In the lab, MnGeO3 (ilmenite, R-3) shows a = 5.013 Å (high-pressure phase). In the lab, unstrained MnGeO3 (orthopyroxene (enstatite type), Pbca) shows a density of 4.777 g/cm³ (X-ray lattice constants).
Task: estimate the r²SCAN result for ilmenite-type manganese metagermanate (-1% biaxial strain in the (0001) plane).
Answer: lattice parameter a 4.967 angstrom, unit-cell parameter c 14.49 angstrom, theoretical density 5.652 g/cc, mean nearest-neighbour (NN) spacing 1.911 angstrom, shortest Mn nearest-neighbour distance 2.076 angstrom and longest center-to-vertex distance in the Mn coordination polyhedron 2.318 angstrom

As measured, Cu2CdSiS4 (Pmn21) has a = 7.609, b = 6.481, c = 6.249 Å (single crystal, 296 K, single-crystal XRD, on the paper's own axes). As measured, unstrained Cu2CdSiS4 (orthorhombic, Pmn21) has a density of 4.27 g/cm³ (X-ray density).
Q: What does HSE06 give for Cu2CdSiS4 (Pmn21) (+1.5% biaxial strain in the (010) plane)?
A: The lattice parameter a is 7.756 angstrom, the b lattice parameter is 6.415 angstrom, the unit-cell parameter c is 6.361 angstrom, the theoretical density is 4.154 g/cc, the mean nearest-neighbour (NN) spacing is 2.243 angstrom and the shortest S nearest-neighbour distance is 2.137 angstrom.